PBE0@PBE run on AlTaO4(010) surface (Pbcn), 11.4 Å film finished: calculated minimum direct band gap = 6.048 eV
HSE06@PBE run on ordered MoS1.5Se0.5 (Pm), sheet, 2 layers finished: calculated minimum direct band gap = 2.024 eV
r2SCAN+D3(BJ) run on 4H-SnSe2 finished: calculated minimum direct band gap = 0.824 eV; vs expt.: SnSe2 (CdI2 type (C6), P-3m1): smallest direct gap 1.62 eV (direct transition, optical absorption)
DFT-PBE run on ZnBi (Pbca), (010) surface, 8.1 Å film finished: calculated minimum direct band gap = 0.550 eV
DFT-HSE06 run on Si2N2O (Cmc21) finished: calculated minimum direct band gap = 6.393 eV
r2SCAN+rVV10 run on BiSbS3 (Cm) finished: calculated minimum direct band gap = 1.209 eV
r2SCAN+rVV10 run on HfSSe (P3m1), sheet, 2 layers finished: calculated minimum direct band gap = 1.906 eV
rVV10 run on ordered MoTe1.5S0.5 (Cm), sheet, 1 layer finished: calculated minimum direct band gap = 1.080 eV
DFT-HSE06 run on Si3Ge2Sn (Imm2) finished: calculated minimum direct band gap = 0.915 eV
HSE06@PBE run on monoclinic ZrO2(010) surface (P21/c), 5.2 Å film finished: calculated minimum direct band gap = 3.692 eV; vs expt.: bulk ZrO2 (monoclinic, P21/c): smallest direct gap 5.3 eV (electron energy loss spectroscopy)
HSE06@PBE run on WS2 (P63/mmc), sheet, 3 layers finished: calculated minimum direct band gap = 2.389 eV; vs expt.: bulk WS2 (P63/mmc): smallest direct gap 1.98 eV (300 K, A exciton transition energy, exciton binding not added)
r2SCAN+D4 run on Sb2Se3 (Pnma), sheet, 2 layers finished: calculated minimum direct band gap = 1.111 eV; vs expt.: bulk Sb2Se3 (orthorhombic, Pnma): smallest direct gap 1.17 eV (298 K)
DFT-PBEsol run on Ti2N2FBr (Pmm2), sheet, 2 layers finished: calculated minimum direct band gap = 0.202 eV
DFT-HSE06 run on ordered W0.5Mo0.5Te2 (Cm) finished: calculated minimum direct band gap = 1.426 eV
HSE06@PBE run on InGaAlAs3(010) surface (Imm2), 8.2 Å film finished: calculated minimum direct band gap = 1.869 eV
HSE06@PBE run on ordered Sn0.25Si0.75C (P3m1) finished: calculated minimum direct band gap = 3.581 eV
HSE06@PBE run on InGaSSe (P63mc), sheet, 2 layers finished: calculated minimum direct band gap = 2.051 eV
PBE0@PBE run on low quartz (SiO2), (0001) slab, 7.4 Å film finished: calculated minimum direct band gap = 6.209 eV; vs expt.: bulk SiO2 (P42/mnm): optical gap 8.75 eV (single crystal, 290 K, optical absorption threshold)
PBE0@PBE run on β-TaNO(001) surface (P21/c), 10.3 Å film finished: calculated minimum direct band gap = 3.904 eV; vs expt.: bulk TaNO (P21/c): smallest direct gap 2.67 eV (powder, optical)
HSE06@PBE run on ordered GaTe0.5Se0.5 (P3m1), sheet, 1 layer finished: calculated minimum direct band gap = 1.899 eV; vs expt.: GaTe0.5Se0.5 (alloy, monoclinic, C2/m): band gap 1.8 eV (nanostructure, photoluminescence)
DFT-PBE run on Al3BP4(010) surface (Cm), 9.3 Å film finished: calculated minimum direct band gap = 1.575 eV
DFT-PBE run on Ba2Sn(010) surface (Pnma), 11.4 Å film finished: calculated minimum direct band gap = 0.206 eV
DFT-PBEsol run on Zn4SSe2Te (P3m1) finished: calculated minimum direct band gap = 0.263 eV
DFT-HSE06 run on ordered Sc0.5Al0.5N(010) surface (Pmmn), 8.7 Å film finished: calculated minimum direct band gap = 2.341 eV
DFT-HSE06 run on orthorhombic GeS (Pnma), sheet, 3 layers finished: calculated minimum direct band gap = 2.186 eV; vs expt.: bulk GeS (Pnma): smallest direct gap 1.6 eV (single crystal, room-temperature absorption)
DFT (LDA) run on SnGe2SeTe2(010) surface (Cm), 8.3 Å film (remark: doubtful) finished: calculated minimum direct band gap = 0.840 eV
PW91 run on Lu2Si2O7 (C2/m), (110) surface, 5.3 Å film finished: calculated minimum direct band gap = 3.626 eV; vs expt.: bulk Lu2Si2O7 (C2/m): optical gap 7.15 eV (10 K, exciton peak in synchrotron VUV luminescence excitation)
DFT-r2SCAN run on ordered PtSe1.5Te0.5 (P3m1), sheet, 1 layer (remark: doubtful: the gap is so narrow that the bands may be crossed or inverted) finished: calculated minimum direct band gap = 0.770 eV
HSE03 run on ScGaZnO4 (R3m), (11-20) surface, 6.5 Å film finished: calculated minimum direct band gap = 4.158 eV
GLLB-SC run on wurtzite CdS(10-10) surface, 14.6 Å film finished: calculated minimum direct band gap = 2.630 eV; vs expt.: bulk CdS (P63mc): band gap 2.4 eV (295 K)
DFT-PBE run on zinc-blende CdSe (F-43m), (110) surface, 12.9 Å film finished: calculated minimum direct band gap = 1.254 eV; vs expt.: bulk CdSe (sphalerite, F-43m): band gap 1.7 eV (300 K, direct)
PBE0@PBE run on MgCd2O3(10-10) surface (P-3m1), 5.6 Å film finished: calculated minimum direct band gap = 2.582 eV